Computed values

In2AlPSb2 [Cm, #8]; optB88-vdW; volume 30.7 Å³/atom
Ti2TaCo6Al3 [Pmm2, #25]; MACE-MPA-0 (machine-learned potential); bulk modulus 176 GPa
Ta5VN6 [P-6, #174], +1% uniaxial deformation along [1-100], cell otherwise fixed; r²SCAN; theoretical band gap 0.00 eV
periclase (magnesium oxide); AM05; bulk modulus 142 GPa; vs observed: bulk modulus 162.8 GPa (periclase, 298 K, adiabatic, Voigt-Reuss-Hill average)
CaTiO3 (calcium titanate) [Amm2, #38]; RPBE; volume 12.3 Å³/atom; vs observed: CaTiO3 (Pnma): volume 11.18 Å³/atom (298 K, diffraction)
InGaAl4As6 [C222], +2.4% biaxial strain in the (001) plane; PBEsol; hole mass (harmonic mean over directions) 0.148 m_e; energy relative to the unstrained cell 8.021 meV/atom; mean in-plane stress, positive in tension 2.240 GPa
ordered Mg0.25Cd0.5Zn0.25S [P3m1, #156], uniaxially strained by +1.6% along [11-20]; mBJ; hole mass (harmonic mean over directions) 0.811 m_e
HfO2 (hafnium oxide) [P42/nmc, #137], (001) in-plane biaxial strain of +2%, no out-of-plane cell relaxation; PET-OMat-S (machine-learned potential) (remark: without LO-TO splitting); highest zone-center phonon frequency 615 cm-1; vs observed: unstrained HfO2 (P21/c): highest zone-centre phonon 773 cm⁻¹ (Raman scattering)
ottemannite tin sesquisulfide [Pnma, #62], sheared by +0.75% between the [010] and [001] axes; rev-vdW-DF2; theoretical band gap 0.47 eV; vs observed: unstrained Sn2S3 (Pnma): band gap 1.1 eV (single crystal, XPS and inverse photoemission)
Y2O3 (yttrium oxide) [R-3c, #167]; PBEsol (remark: doubtful); hole mass (harmonic mean over directions) 2.132 m_e
ordered Sr0.5Ca0.5CrO2 [I4/mmm, #139]; SevenNet-0 (machine-learned potential) (remark: not the ground state); bulk modulus 92 GPa
LaYO3 (lanthanum yttrium oxide) [P3m1, #156], (0001) in-plane biaxial strain of +2.4%, no out-of-plane cell relaxation; PBE; energy relative to the unstrained cell 16.59 meV/atom; mean in-plane stress, positive in tension 7.141 GPa
Au3Cd [P63/mmc, #194]; revPBE+D3(BJ) (remark: doubtful); density of states within about 0.2 eV of the Fermi level 0.231 states/eV per atom
ScYAlN3 [P3m1, #156]; optB88-vdW; elastic constant C13 87.67 GPa; elastic constant C33 414.7 GPa; elastic constant C44 120.5 GPa
InGaO3 [R3c, #161], +4.5% uniaxial deformation along [0001], cell otherwise fixed; MACE-MPA-0 (machine-learned potential) (remark: without LO-TO splitting); highest zone-center phonon frequency 573 cm-1
Ta2NbMoCo8 [P3m1, #156]; PET-OMat-S (machine-learned potential); formation energy -0.14 eV/atom
Cs2SrSnCl6 [P4/mmm, #123]; PBEsol; volume 34.7 Å³/atom
TiVO3 [R3c, #161]; PBE; lattice constant a 5.031 Å; lattice constant c 14.41 Å; density 4.632 g/cm³; mean distance to the nearest neighbour 1.968 Å; shortest distance from O to its first shell of neighbours 1.950 Å; longest distance from O to its first shell of neighbours 2.134 Å
W5Ir [Cmmm, #65], pressure: 7.5 GPa; PBEsol; density of states within about 0.2 eV of the Fermi level 0.836 states/eV per atom
CoNi4Si10 [I4/mmm, #139]; PBEsol; formation energy -0.50 eV/atom
CrNi4 [I4/m, #87]; r²SCAN; density of states within about 0.2 eV of the Fermi level 1.167 states/eV per atom
ordered Cd0.5Zn0.5Cl2, 2D sheet, biaxial strain ε∥ = +2.4%; LDA; lowest optical phonon at the zone centre (negative if imaginary) 58.09 cm⁻¹
Ru2RhAl3 [P-3m1, #164]; MS2; density of states within about 0.2 eV of the Fermi level 0.447 states/eV per atom
ordered CrHf0.5Zr0.5N2 [Cmmm, #65]; PBE; volume 10.8 Å³/atom
B2 nickel monoaluminide [Pm-3m, #221], pressure: 3 GPa; r²SCAN; volume 11.5 Å³/atom; vs observed: NiAl (Pm-3m) at ambient pressure: volume 11.96 Å³/atom (diffraction)
PtNiGe2 [Pmn21, #31], +3% uniaxial deformation along [001], cell otherwise fixed; PBEsol (remark: doubtful: it includes the strain energy of another functional's geometry); energy relative to the unstrained cell 22.72 meV/atom
ordered PtS0.5Se0.5Te [Pm, #6], biaxial ε∥ = +1%, (001) plane; optB88-vdW; volume 23.6 Å³/atom
ilmenite-type ZnSnO3 [R-3]; r2SCANh; theoretical band gap 2.81 eV; vs observed: band gap 3.7 eV (powder, optical absorption)
Al4N3F3 [C2, #5], biaxial ε∥ = -1%, (001) plane; PBE; mean electron effective mass 0.35 m_e
ordered Si2.5Ge0.5N4 [Pm, #6], uniaxially strained by -3% along [100]; PW91; theoretical smallest direct gap 4.084 eV
argutite (germanium dioxide), uniaxially strained by -0.8% along [100]; GW (G0W0 from PBE); theoretical band gap 3.09 eV; vs observed: unstrained GeO2 (rutile, P42/mnm): band gap 4.68 eV
LaMn2SbBi [P3m1, #156]; PBE; density of states within about 0.2 eV of the Fermi level 0.594 states/eV per atom; spin polarisation near the Fermi level 6.87 %; largest spin moment on one atom 3.486 μB